First-principles data

PBEsol run on CuZn2GaTe4 (I-42m, tetragonal), +1.6% (100) biaxial strain, out-of-plane dimension fixed (remark: without LO-TO splitting) finished: highest-frequency Γ mode without LO–TO splitting = 191 cm-1
Stillinger-Weber (force field) run on Cd5S2Se2Te (I-4m2, tetragonal) (remark: without LO-TO splitting) finished: highest-frequency Γ mode without LO–TO splitting = 372 cm-1
HSE03 run on K3Na6As2P (Immm), +3% biaxial strain in the (010) plane (remark: without LO-TO splitting) finished: highest-frequency Γ mode without LO–TO splitting = 202 cm-1
SevenNet-0+D3(BJ) (machine-learned potential) run on MgGa2Se3Te (P1, triclinic) (remark: without LO-TO splitting) finished: highest-frequency Γ mode without LO–TO splitting = 276 cm-1
HSE06 run on cadmium oxide (CdO) (Fm-3m, cubic), -0.8% biaxial strain parallel to (001) (remark: without LO-TO splitting) finished: highest-frequency Γ mode without LO–TO splitting = 271 cm-1; vs measured: unstrained CdO (rocksalt, Fm-3m): highest zone-centre phonon 262 cm⁻¹ (infrared measurements)
PBEsol run on HfZrRuZn (I4/mmm, tetragonal) (remark: without LO-TO splitting) finished: highest-frequency Γ mode without LO–TO splitting = 229 cm-1
PET-OMAD-S (machine-learned potential) run on dinickel boride (Ni2B) (I4/mcm, tetragonal), +1.2% axial strain in the [001] direction (remark: without LO-TO splitting) finished: highest-frequency Γ mode without LO–TO splitting = 494 cm-1
EAM (force field) run on L12 NiPt3 (Pm-3m, cubic) (remark: without LO-TO splitting) finished: highest-frequency Γ mode without LO–TO splitting = 200 cm-1
MACE-MPA-0 (machine-learned potential) run on Cs2Sn2Cl5I (Amm2, orthorhombic), +2% (001) biaxial strain, out-of-plane dimension fixed (remark: without LO-TO splitting) finished: highest-frequency Γ mode without LO–TO splitting = 256 cm-1
PBEsol run on LaNiZnSi (R3m) (remark: without LO-TO splitting) finished: highest-frequency Γ mode without LO–TO splitting = 345 cm-1
HSE06 run on Ca2TlIO6 (R3, rhombohedral) (remark: without LO-TO splitting) finished: highest-frequency Γ mode without LO–TO splitting = 716 cm-1
PET-MAD-S 1.6 (machine-learned potential) run on Ti2PtAl5 (Cmmm, orthorhombic) (remark: without LO-TO splitting) finished: highest-frequency Γ mode without LO–TO splitting = 391 cm-1
r2SCAN run on In3Ga2As2P3 (R3m, rhombohedral) (remark: without LO-TO splitting) finished: highest-frequency Γ mode without LO–TO splitting = 361 cm-1
PBEsol run on chalcopyrite beryllium silicon nitride (remark: without LO-TO splitting) finished: highest-frequency Γ mode without LO–TO splitting = 884 cm-1
PBEsol run on Ti5Nb (P-62m, hexagonal) (remark: without LO-TO splitting) finished: highest-frequency Γ mode without LO–TO splitting = 273 cm-1
PET-OMAD-S (machine-learned potential) run on La4Mg3Ga (R-3m, rhombohedral), at p = 1 GPa (remark: without LO-TO splitting) finished: highest-frequency Γ mode without LO–TO splitting = 206 cm-1